Computed values

compound, symmetry, functional, remark, result, expt.
RbAuSe, Pmma, HSE06, -, calculated least direct gap 2.05 eV; calculated band gap with spin-orbit coupling 1.70 eV; calculated least direct gap with spin-orbit coupling 1.91 eV, -
C6H11Cl13N2Zn6, C2, HSE06, -, calculated least direct gap 5.22 eV; calculated band gap with spin-orbit coupling 5.22 eV, -
Na2LiIrCl6, R3, HSE06, -, calculated least direct gap 3.87 eV; calculated band gap with spin-orbit coupling 3.69 eV; calculated least direct gap with spin-orbit coupling 3.69 eV, -
BaAl(BO₃)F₂, P6̄2c, HSE06, -, calculated least direct gap 8.40 eV; calculated band gap with spin-orbit coupling 8.29 eV, optical gap = 7.52 eV (UV absorption edge)
Cs3HfF7, Cm, HSE06, -, calculated least direct gap 7.65 eV; calculated band gap with spin-orbit coupling 7.60 eV; calculated least direct gap with spin-orbit coupling 7.65 eV, -
Na₂PdSnF₈, P1̄, HSE06, -, calculated least direct gap 3.68 eV; calculated band gap with spin-orbit coupling 3.59 eV; calculated least direct gap with spin-orbit coupling 3.61 eV, -
Cs₂PuBr₄F₂, C2/m, HSE06, -, calculated least direct gap 2.44 eV, -
HfTiN2Br2, Pmm2, HSE06, -, calculated least direct gap 2.06 eV; calculated band gap with spin-orbit coupling 2.06 eV; calculated least direct gap with spin-orbit coupling 2.06 eV, -
Ba₂CeCo₂O₆, C2/m, HSE06, -, calculated least direct gap 2.80 eV, -
Ba₄Sb₂O, I4mm, HSE06, -, calculated least direct gap 1.17 eV; calculated band gap with spin-orbit coupling 0.96 eV; calculated least direct gap with spin-orbit coupling 0.96 eV, -
Rb₃HSe₂O₈, C2/m, r2SCAN, -, calculated least direct gap 4.69 eV, -
RbNaTiO3, C2/c, GW (G0W0 from r2SCAN), -, calculated least direct gap 6.36 eV; quasiparticle weight at valence top 0.76; quasiparticle weight at conduction bottom 0.76; calculated band gap with spin-orbit coupling 6.31 eV; calculated least direct gap with spin-orbit coupling 6.36 eV, -
BiGa₂O₂(AsO₄), C2/c, HSE06, -, calculated least direct gap 3.44 eV; calculated band gap with spin-orbit coupling 3.21 eV; calculated least direct gap with spin-orbit coupling 3.21 eV, -
LaFeN₃, C2/m, HSE06, -, calculated least direct gap 1.79 eV, -
LiHoF₄, I4₁/a, r2SCAN, 4f levels left out, calculated least direct gap 8.89 eV, -
Ca₃Cd₃CoO₈, R3̄m, HSE06, -, calculated least direct gap 2.98 eV, -
C₁₅H₁₃Br₂MnN₃, P1̄, HSE06, -, calculated least direct gap 3.09 eV, -
CsFeP₂O₇, P2₁/c, HSE06, -, calculated least direct gap 3.95 eV, -
Ag2Al2TeS3, C2, HSE06, -, calculated least direct gap 2.64 eV; calculated band gap with spin-orbit coupling 2.53 eV; calculated least direct gap with spin-orbit coupling 2.58 eV, -
NaDyO₂, I4₁/amd, HSE06, 4f levels left out, calculated least direct gap 5.74 eV, -
UNF, P4/nmm, HSE06, -, calculated least direct gap 2.44 eV, -
MnInBr₃, Pnma, r2SCAN+U+rVV10, -, calculated least direct gap 2.47 eV, -
NH₄SbF₆, C2/c, HSE06, -, calculated least direct gap 7.69 eV; calculated band gap with spin-orbit coupling 7.67 eV; calculated least direct gap with spin-orbit coupling 7.68 eV, -
Pt₅In₂S₆, P2₁/c, r2SCAN, -, calculated least direct gap 0.48 eV; calculated band gap with spin-orbit coupling 0.27 eV, -